rock-salt TbAs (+1% axial strain in the [110] direction) was studied in MACE-MPA-0 (machine-learned potential), where its volume equals 25.2 Å³/atom. Experiment gives unstrained TbAs (Fm-3m) a volume of 24.69 Å³/atom (diffraction).
Sn2PO4Cl in Ama2 (+1.6% (001) biaxial strain) was studied in PET-OMAD-S (machine-learned potential), where its volume equals 17.7 Å³/atom. Experimentally, unstrained Sn2PO4Cl (Ama2) has a volume of 17.37 Å³/atom (diffraction).
MgB2HfO6 in R-3 was studied in DFT (LDA), where its volume equals 9.5 Å³/atom.
Within DFT-PBEsol, Na4H3F in Pm-3m (-1% axial strain in the [110] direction) is found to have a volume of 13.3 Å³/atom.
SrHg in Pm-3m was studied in PBE+D3(BJ), where its volume equals 30.7 Å³/atom. As measured, it has a volume of 30.93 Å³/atom (diffraction).
fluorite-type SnO2 was studied in DFT-PBE, where its volume equals 11.2 Å³/atom. Measurements on SnO2 (P42/mnm) find a volume of 11.92 Å³/atom (diffraction).
CoNi4Al5 in P4/mmm (+0.5% uniaxial strain along [100]) was studied in PET-MAD-S 1.6 (machine-learned potential), where its volume equals 11.7 Å³/atom.
Within DFT-PBEsol, Al2BAs3 in P3m1 is found to have a volume of 19.8 Å³/atom.
Within DFT (LDA), SnMoSe4 in P2_1/m is found to have a volume of 22.1 Å³/atom.
Within SevenNet-0 (machine-learned potential), Pb2NCl in R-3m (3 GPa) is found to have a volume of 21.9 Å³/atom.
Within PET-OMat-S (machine-learned potential), GaB2N2P in P3m1 is found to have a volume of 9.9 Å³/atom.
GaAlAs2 in Pmn21 was studied in DFT-PBEsol, where its volume equals 22.8 Å³/atom.
Nd2CuO4 in I4/mmm (+0.75% (001) biaxial strain) was studied in DFT (r2SCAN), where its volume equals 13.3 Å³/atom. Experimentally, unstrained Nd2CuO4 (I4/mmm) has a volume of 13.53 Å³/atom (diffraction).
Within GFN1-xTB (tight binding), anti-CdI2-type Ti2O (-3% (0001) biaxial strain) is found to have a volume of 12.1 Å³/atom.
Within DFT-PBE, Ru in Im-3m is found to have a volume of 14.3 Å³/atom. Experiment gives Ru (P63/mmc) a volume of 13.57 Å³/atom (diffraction).
Within DFT-PBEsol, HfTiTa2Nb2C6 in P3m1 (-1.2% uniaxial strain along [0001]) is found to have a volume of 10.9 Å³/atom.
CsAuBr2Cl in Cm (2 GPa) was studied in DFT-PBEsol, where its volume equals 29.2 Å³/atom.
K in Im-3m was studied in DFT-PBE, where its volume equals 73.2 Å³/atom. Experimentally, K (Im-3m) has a volume of 72.23 Å³/atom (78 K, diffraction).
Within DFT-PBEsol, Pb3Se2Te in C2/m (C2/m order) is found to have a volume of 29.9 Å³/atom.
Ge3Si5 in Pmm2 was studied in SevenNet-0 (machine-learned potential), where its volume equals 21.5 Å³/atom.
WVO4 in Cmmm was studied in PET-OMat-S (machine-learned potential) (remark: doubtful: it relaxed to a cell whose proportions differ from the given one's by over 8%), where its volume equals 11.5 Å³/atom.
Within DFT-PBEsol, TiNbCo6 in P-6m2 is found to have a volume of 11.3 Å³/atom.
Within GFN1-xTB (tight binding), Ga2AlAs3 in P3m1 is found to have a volume of 23.2 Å³/atom.
Within DFT-PBE, LaY4As5 in R-3m is found to have a volume of 25.7 Å³/atom.